Computed values

Compound	Space group	System	lab value	Theory	Remark	Cell volume per atom [Å3/atom]
CuFeC$_{2}$O$_{6}$	R$\bar{3}$	-	-	DFT-PBE	-	10
trigonal Mo4SSeTe6	P3m1	ε_biax = +0.8% in the (0001) plane	-	rev-vdW-DF2	-	24
K2NiAs2	Cmcm	-	volume 26.32 Å³/atom (diffraction)	DFT (LDA)	-	24
Mg$_{2}$ZnO$_{3}$	P$\bar{3}$m1	biaxially strained by -0.5% in the (11$\bar{2}$0) plane	-	optB88-vdW	-	10
RuNiSi4	R-3m	at 6 GPa	-	DFT-PBEsol	-	14
MnFePtCo	Pmmm	biaxially strained by +1% in the (100) plane	-	rSCAN	doubtful: it relaxed to a cell whose proportions differ from the given one's by over 8%	13
InAl$_{2}$BN$_{4}$	Pm	-	-	PET-OMAD-S (machine-learned potential)	-	10
HfZrSi$_{2}$O$_{8}$	I$\bar{4}$m2	-	-	MACE-MPA-0 (machine-learned potential)	-	11
MgTaO$_{3}$	Pm$\bar{3}$m	-	-	DFT-PBE	-	13
Ti6Ni7Ga16	Fm-3m	at 1.5 GPa	-	DFT-PBEsol	-	14
YAl$_{7}$N$_{8}$	P4/mmm	1.5 GPa	-	PET-OMAD-S (machine-learned potential)	-	9
Al$_{3}$NPSb	P3m1	under uniaxial strain of +3% in the [11$\bar{2}$0] direction	-	DFT (LDA)	-	19
SbAlN$_{2}$	Cm	-	-	DFT-PBEsol	-	15
Sr$_{2}$HfPbO$_{6}$	P4/mmm	6 GPa	-	PET-OMAD-S (machine-learned potential)	-	14
Nb2PtCu	P4/mmm	-	-	SevenNet-l3i5 (machine-learned potential)	-	16
niobium phosphide	I4$_{1}$md	biaxially strained by -2% in the (001) plane	-	MACE-MPA-0 (machine-learned potential)	-	15
BaCaTiNbO6	P4mm	-	-	PET-MAD-S 1.6 (machine-learned potential)	-	13
Bi$_{4}$NO$_{4}$I	C2/m	-	-	SevenNet-0 (machine-learned potential)	-	20
antimony	Fm$\bar{3}$m	-	volume 24.49 Å³/atom (diffraction)	PBEsol+SOC	-	26
CuAlMo2S8	P2	-	-	DFT-r2SCAN	-	18
CoPt$_{2}$Ni	R3m	-	-	DFT-PBEsol	-	13
DyPt2Si2	P4/nmm	-	-	CHGNet 0.3.0 (machine-learned potential)	-	17
BaC8	Fddd	-	-	PET-OMAD-S (machine-learned potential)	-	12
WMo	C2/m	+1% uniaxial strain along [010]	-	EAM (force field)	-	16
TiSi$_{3}$O$_{8}$	P2/m	-	-	DFT-r2SCAN	-	8
ScBa$_{2}$Au$_{3}$O$_{7}$	Pmmm	8 GPa	-	DFT-PBEsol	-	14
Cd$_{3}$Zn$_{5}$	Pmm2	-	-	DFT-PBEsol	-	17
TiTaC$_{2}$	R$\bar{3}$m	-	-	rSCAN	-	11
Zr$_{2}$CN	P4/mmm	under uniaxial strain of +3% in the [001] direction	-	DFT (LDA)	-	12
WTiO4	Cmmm	-3% biaxial strain in the (100) plane	-	DFT-PBE	-	11
BaTi$_{2}$HfO$_{6}$	R32	6 GPa	-	MACE-MPA-0 (machine-learned potential)	-	12
titanium monosilicide	Cmmm	biaxially strained by +1.5% in the (001) plane	-	LAK	-	15